Simulation summary

ordered Zr0.5Ti0.5NbSi2 (Pmmn, #59), periodic 2/2 multilayer by GGA-PBE → mean atomic volume 16.1 Å3/atom
Cu2ScGaO4 (P-3m1), 1 + 1 superlattice by MACE-MPA-0 (machine-learned potential) → mean atomic volume 12.4 Å3/atom
MoWGe2Si2 (Cmmm), 1 + 1 superlattice by GGA-PBE → mean atomic volume 14.5 Å3/atom
MoWO6 (P21/m), 2 + 2 superlattice by GGA-PBEsol → mean atomic volume 13.9 Å3/atom
B1 HfN by PET-OMat-S (machine-learned potential) → mean atomic volume 11.6 Å3/atom [measured: volume = 11.53 Å³/atom (diffraction)]
ordered Sc0.5Al0.25Ga0.25N (P3m1, #156), periodic 3/3 multilayer by GGA-PBEsol → mean atomic volume 12.5 Å3/atom
orthorhombic SiS2 by PET-OMat-S+D3(BJ) (machine-learned potential) → mean atomic volume 23.8 Å3/atom [measured: volume = 24.65 Å³/atom (diffraction)]
ordered Sn0.75Si0.125Ge0.125 (P-4m2, #115), periodic 2/2 multilayer by PET-MAD-S 1.6 (machine-learned potential) → mean atomic volume 31.8 Å3/atom